Simulation summary

* SnGeSi2O8 [#35]: SevenNet-l3i5 (machine-learned potential) bulk modulus 224 GPa
* barium cobalt zinc sulfide (Ba2CoZnS4) [#123]: PET-OMat-S (machine-learned potential) bulk modulus 34 GPa
* Fe-Mn-Ni compound FeMn2Ni3 [#99]: MACE-MPA-0 (machine-learned potential) bulk modulus 134 GPa
* tungsten molybdenum oxide (WMoO6) [#123]: SevenNet-l3i5 (machine-learned potential) bulk modulus 205 GPa
* lanthanum selenide (LaSe) [#225], constrained to the LaS lattice: PBE bulk modulus 113 GPa [measured: unstrained LaSe (Fm-3m): bulk modulus 74 GPa (powder, synchrotron X-ray diffraction in a diamond anvil cell)]
* chromium tungsten aluminum nitride (Cr2WAlN4) [#156]: MACE-MPA-0 (machine-learned potential) bulk modulus 255 GPa
* Zr3GeO8 [C2/m]: rigid-ion Morse (force field) bulk modulus 262 GPa
* cubic VFeSb: SevenNet-l3i5 (machine-learned potential) bulk modulus 208 GPa
* Pt-Pd-Ni compound PtPd2Ni [#25]: EAM (force field) bulk modulus 221 GPa
* rock-salt ZrN: optB88-vdW bulk modulus 254 GPa [measured: bulk modulus 216 GPa (single crystal, from measured single-crystal elastic constants)]
* Sc2ZnSnO6 [P-6m2]: MACE-MPA-0 (machine-learned potential) bulk modulus 146 GPa
* Al2CS [#156]: LDA bulk modulus 101 GPa
* Mg7Mn [Fm-3m]: MACE-MPA-0 (machine-learned potential) (remark: not the ground state) bulk modulus 43 GPa
* Cu [#225]: r2SCAN bulk modulus 163 GPa [measured: bulk modulus 138 GPa (fcc)]
* indium gold aluminum antimonide (In2AuAlSb4) [#115]: MACE-MPA-0 (machine-learned potential) bulk modulus 45 GPa
* In4P3Sb [#156]: PBE bulk modulus 51 GPa
* Ag4FCl3 [#123]: SevenNet-0 (machine-learned potential) bulk modulus 34 GPa
* Ti4C3N [#221], constrained to the Hf4C3N lattice: MACE-MPA-0 (machine-learned potential) bulk modulus 117 GPa
* Al-Cu compound AlCu [#123]: PBEsol bulk modulus 132 GPa
* InGa4AsSb4 [R3m]: PET-MAD-S 1.6 (machine-learned potential) bulk modulus 49 GPa
* lithium vanadium selenide (LiVSe2) [#166]: PET-OMat-S (machine-learned potential) bulk modulus 49 GPa
* cesium potassium gallium fluoride (Cs2KGaF6) [#225]: PET-OMAD-S (machine-learned potential) bulk modulus 37 GPa
* PbSi6C7 [#119]: PET-OMat-S (machine-learned potential) bulk modulus 185 GPa
* Li8GeO6 [P63cm]: LDA bulk modulus 88 GPa